HfAu2 [I4/mmm] | r2SCANh | formation energy -0.60 eV per atom
PrFe4P12 [Im-3] | r2SCAN+rVV10 | formation energy -0.57 eV per atom
VMoO5 [P4/n] | vdW-DF-cx | formation energy -2.17 eV per atom
KV4O10 [Cmcm] | r2SCAN+D3 | formation energy -2.54 eV per atom
Na3MoO4Cl [P4/nmm] | r2SCANh | formation energy -2.19 eV per atom
Li2Mo2O5(SeO3)2 [Pmn21, #31] | DFT-LDA | formation energy -1.88 eV per atom
K2PdSe10 [Pbam, #55] | AM05 | formation energy -0.40 eV per atom
rock-salt TaC | vdW-DF-cx | formation energy -0.71 eV per atom [measured: formation enthalpy = -146.5 kJ/mol (298 K)]
CsCl-type CsBr [Pm-3m] | r2SCAN-L | formation energy -1.96 eV per atom [measured: formation enthalpy = -395 kJ/mol (298 K)]
Tl4Ta2S11 [P-1, #2] | r2SCAN, corrected for spin-orbit coupling | formation energy -0.64 eV per atom
tetragonal BiOI [P4/nmm, #129] | optB86b-vdW | formation energy -1.06 eV per atom
orthorhombic α-CuSCN | r2SCAN+rVV10 | formation energy 0.14 eV per atom
cubic KMnF3 | RPBE | formation energy -2.54 eV per atom
LaAu2Ge2 [I4/mmm, #139] | PBE0 | formation energy -0.67 eV per atom
2-MnP4 [P-1] | AM05 | formation energy -0.48 eV per atom
C15 CaAl2 | SCAN | formation energy -0.34 eV per atom [measured: formation enthalpy = -100 kJ/mol]
B2 FeAl | rVV10 | formation energy -0.34 eV per atom [measured: formation enthalpy = -50 kJ/mol (thermochemical measurement)]
Heusler Ni2TiGa [Fm-3m, #225] | HSE06+D3 | formation energy -0.65 eV per atom [measured: formation enthalpy = -170 kJ/mol (298 K, direct reaction calorimetry)]
Tl2Te [C2/c, #15] | r2SCAN+D3 | formation energy -0.35 eV per atom [measured: formation enthalpy = -19.2 kcal/mol, or -0.278 eV/atom (298 K)]
modified-fluorite RuO2 | PBE+D3 | formation energy -0.98 eV per atom [measured: RuO2 (P42/mnm): formation enthalpy = -72.8 kcal/mol, or -1.05 eV/atom (298 K)]
UB4 [P4/mbm, #127] | PBE0 | formation energy -0.68 eV per atom [measured: formation enthalpy = -245.6 kJ/mol, or -0.50909 eV/atom (298 K)]
K3Mo10O30 [C2/m, #12] | r2SCAN+rVV10 | formation energy -2.19 eV per atom
KSb5S8 [Pc] | optB88-vdW | formation energy -0.47 eV per atom
V2AlC MAX phase [P63/mmc, #194] | vdW-DF2 | formation energy -0.43 eV per atom [measured: formation enthalpy = -188 kJ/mol (give or take 0.037, at 298 K, from a reaction's equilibrium temperature)]